When BeZnSe2 (R3m) ((0001) biaxial strain, ε∥ = +1.5%, ε⊥ = 0) is calculated with HSE06@PBE, the computed minimum vertical band gap is 3.290 eV.
We ran PBEsol on L12 TaCo3 (Pm-3m) and found that its frequency of the lowest Γ-point optical mode (negative values denote imaginary frequencies) is 173.4 1/cm, its total EPC strength λ is 0.180 and its 300 K electron mean free path is 9.835 nm.
We ran RPBE on Al2NP (R-3m) and found that its in-plane ρλ product is 12.02 10⁻¹⁶ Ω m² and its ρλ along the c-axis is 21.83 10⁻¹⁶ Ω m².
We ran PET-OMat-S (machine-learned potential) on beta-Mg2Si (uniaxially strained by +3% along [001]) and found that its V/N is 21.9 Å³ per atom. Experimentally, unstrained Mg2Si (Fm-3m) has a volume of 21.22 Å³/atom (diffraction).
We ran PBEsol on Mg3S2 (R32) (remark: without LO-TO splitting) and found that its highest Γ-point phonon frequency is 282 1/cm.
When ordered PbTe0.75Se0.25 (Pm-3m) is calculated with HSE06 (remark: doubtful: it includes the strain energy of another functional's geometry), the mixing energy relative to PbSe and PbTe in the Fm-3m structure is 23.81 meV atom⁻¹.
We ran MACE-MPA-0 (machine-learned potential) on InGaNSb (R3m) and found that its incompressibility is 55 GPa.
We ran PBEsol on Pt7Cu (Fm-3m) and found that its lattice parameter a is 7.763 angstrom, its density is 20.29 g/cm³ and its average nearest-neighbour interatomic distance is 2.745 angstrom. When it is measured, a = 7.789 Å (diffraction) and the density is 19.958 g/cm³ (kitagohaite, Ca7Ge type, calculated from X-ray cell).
When ordered Mg0.5Zn0.5Se (P3m1) is calculated with PBEsol+D3, the direction-averaged hole mass mh (harmonic mean) is 0.355 mₑ.
When BN (P-6m2) (6 GPa) is calculated with rev-vdW-DF2, the C33 is 92.11 GPa, the C44 is 13.43 GPa and the νH is 0.240. As measured, BN (cubic, F-43m) at ambient pressure has a Poisson's ratio of 0.15.
When NiAs-type PtBi is calculated with r2SCAN, the electronic DOS in a window of about ±0.2 eV centered on the Fermi energy is 0.439 states/eV per atom and the mean Fermi velocity ⟨vF⟩ is 9.349 10⁵ m/s.
When KTcSe4 (I4_1/a) is calculated with B3LYP (remark: doubtful), the computed band-gap energy is 0.87 eV.
We ran GLLB-SC on matlockite-type BaFCl (P4/nmm) and found that its effective mass of electrons is 0.56 mₑ.
We ran GW (G0W0 from PBE) on zinc-blende GaP (-0.75% (001) biaxial strain) and found that its computed minimum vertical band gap is 2.837 eV. Measurements on unstrained GaP (zincblende, F-43m) find a smallest direct gap of 2.8 eV (0 K).
When CuMgPdSn (F-43m) is calculated with LDA, the computed band-gap energy is 0.00 eV.
We ran revPBE on Ti4CN3 (Pm-3m) (remark: doubtful: it includes the strain energy of another functional's geometry) and found that its mixing energy relative to TiC and TiN in the Fm-3m structure is -23.10 meV atom⁻¹.
We ran rSCAN on Sc2AlN3 (P3m1) and found that its effective mass of electrons is 1.62 mₑ.
We ran r2SCAN on B2 CoAl (uniaxially strained by +0.75% along [110]) (remark: doubtful) and found that its mean Fermi velocity ⟨vF⟩ is 2.936 10⁵ m/s.
When rock-salt ScSe is calculated with PBEsol, the V/N is 19.7 Å³ per atom. As measured, it has a volume of 20.09 Å³/atom (diffraction).
We ran PET-MAD-S 1.6 (machine-learned potential) on CsSnAs (P6_3mc) and found that its V/N is 36.1 Å³ per atom.
We ran PBEsol on NaInO2 (R-3m) and found that its computed minimum vertical band gap is 2.067 eV. In experiments on it, the band gap is 3.9 eV (powder).
We ran r2SCAN on B1 TaC (-1.6% (001) biaxial strain) (remark: without LO-TO splitting) and found that its highest Γ-point phonon frequency is 596 1/cm.
We ran PBEsol on B1 CaO and found that its V/N is 13.6 Å³ per atom. Measurements on CaO (Fm-3m) find a volume of 13.97 Å³/atom (293 K, diffraction).
We ran PBEsol on β-NaN3 and found that its computed minimum vertical band gap is 4.422 eV.